Calculated properties

Calculations on GaLi2LuS4 (space group I-4, tetragonal) with HSE06 hybrid DFT yield a mean atomic volume of 22.4 Å^3/atom. Calculations on ZrAl2Ge (space group I4/mmm) with DFT (PBEsol) yield a mean atomic volume of 17.0 Å^3/atom. Calculations on BaGe2 (barium digermanide) (space group P-3m1, trigonal) with HSE12s yield a mean atomic volume of 27.8 Å^3/atom. As measured, BaGe2 (I41/amd) has a volume of 27.93 Å³/atom (diffraction). Calculations on AgSe2Y (space group P2/m, monoclinic) with r2SCAN meta-GGA yield a mean atomic volume of 26.3 Å^3/atom.